Within DFT (PBEsol), BaSnZr2O6 in P4/mmm (at 4 GPa) is found to have a volume of 14.1 Å³/atom. Within MACE-MPA-0 (machine-learned potential), CoPtSi2 in Pmc21 is found to have a volume of 13.4 Å³/atom. Within PET-OMat-S+D3(BJ) (machine-learned potential), ScCl3 in R-3 (+3% biaxial strain in the (0001) plane) is found to have a volume of 27.1 Å³/atom. Experimentally, unstrained ScCl3 (R-3) has a volume of 26.11 Å³/atom (293 K, diffraction). AgCuSn intermetallic in I4/mmm (+2.4% axial strain in the [110] direction) was studied in PET-OMAD-S (machine-learned potential), where its volume equals 17.9 Å³/atom. Within SevenNet-0 (machine-learned potential), AgCu5Sn2 intermetallic in Pm (+1% biaxial strain parallel to (001)) is found to have a volume of 15.4 Å³/atom. Within SCAN, AuNiSn2 intermetallic in P-6m2 is found to have a volume of 19.1 Å³/atom. ZrTiO4 (zirconium titanate) in Pmn21 (+1% biaxial strain parallel to (001)) was studied in PET-MAD-S 1.6 (machine-learned potential), where its volume equals 19.0 Å³/atom. Within DFT (PBE), VW3 intermetallic in Cmmm (-0.5% biaxial strain parallel to (001)) is found to have a volume of 15.4 Å³/atom.